PET-MAD-S 1.6 (machine-learned potential) run on hafnium disulfide, sheet finished: average in-plane Young's modulus of the sheet = 71.41 N/m
MACE-MPA-0 (machine-learned potential) run on InScO3 (R-3) finished: lowest Γ-point phonon frequency excluding acoustic modes (imaginary reported as negative) = 134.1 cm⁻¹
PET-OMat-S (machine-learned potential) run on MnCd (Pm-3m) finished: atomic volume = 18.1 A^3/atom
WC run on NiAs2O6 (P-31m) finished: highest spin moment of any atom = 1.609 μB [experimental value: ordered moment 2.11 μB (for Ni)]
rev-vdW-DF2 run on TiMo2TaTe8 (Pmm2) finished: D_calc = 7.625 g/cm³, average distance from each atom to its closest neighbor = 2.761 Å, cell parameter a = 3.611 Å, b = 13.90 Å, c lattice constant = 6.254 Å, average distance from the Ta site to its 6 nearest neighbors = 2.786 Å
SevenNet-l3i5+D3(BJ) (machine-learned potential) run on Cd3BeSe2Te2 (P3m1) finished: lowest Γ-point phonon frequency excluding acoustic modes (imaginary reported as negative) = 23.58 cm⁻¹
LDA run on W2MoCrN4 (P-3m1), +1.5% uniaxial strain along [11-20] (remark: doubtful) finished: atomic volume = 9.4 A^3/atom
r2SCAN run on Ni6PSn2 (P-62m), on the lattice of Ni6BSn2 finished: density of states at the Fermi level = 0.222 states/eV per atom
PBE run on SbFeO3 (R3m), -1.5% uniaxial strain along [0001] finished: electron effective mass = 2.98 m₀
PBE run on BaAl2PbO6 (R32), at 3 GPa finished: ΔV/V = -2.005 %
PBEsol run on SnGeSi6 (P-42m) (remark: without LO-TO splitting) finished: maximum zone-center phonon frequency (no LO-TO splitting) = 475 cm⁻¹
HSE06 run on GeSi5C6 (P31m) finished: theoretical smallest valence-to-conduction band gap at the same k-point = 3.268 eV
MACE-MPA-0 (machine-learned potential) run on alpha-tungsten trioxide (P4/nmm), -1.5% biaxial strain in the (110) plane finished: lowest Γ-point phonon frequency excluding acoustic modes (imaginary reported as negative) = -128.8 cm⁻¹
PBEsol run on W4GeSi7 (Amm2), at 4 GPa finished: near-Fermi-level density of states (DOS, window half-width ≈ 0.4 eV) = 0.133 states/eV per atom
r2SCAN run on CdZn2In2O6 (R3m) (remark: doubtful: it includes the strain energy of another functional's geometry) finished: enthalpy of formation = -1.59 eV per atom
PBE run on PtCu3Sn4 (P2/m), -2% biaxial strain in the (010) plane (remark: doubtful) finished: near-Fermi-level density of states (DOS, window half-width ≈ 0.2 eV) = 0.342 states/eV per atom, strain energy Es = 5.647 meV atom⁻¹
HSE06@PBE run on antimony sulfochloride (Pnma) finished: theoretical band gap = 2.25 eV
PBE+D3(BJ) run on BiSb5Se6 (P3m1) finished: theoretical band gap = 0.00 eV
WC run on W2CoSi (F-43m) finished: near-Fermi-level density of states (DOS, window half-width ≈ 0.2 eV) = 0.544 states/eV per atom, ⟨vF⟩ = 3.513 10⁵ m/s, spin polarisation near the Fermi level = 53.78 %, highest spin moment of any atom = 0.816 μB
PBE run on double perovskite Cs2NaBiBr6 finished: hole eff. mass (directional harmonic avg.) = 2.121 m₀
PBE run on Bi2Sb4Te9, sheet, +1% biaxial strain in its plane finished: IP = 5.17 eV
PBE run on Co3ZnN (Pm-3m) finished: enthalpy of formation = -0.11 eV per atom
LAK run on Ta3Ga (Cmmm) finished: theoretical band gap = 0.00 eV
PBE run on Dy2V12Co5 (R-3m) finished: cell parameter a = 8.796 Å, c lattice constant = 12.41 Å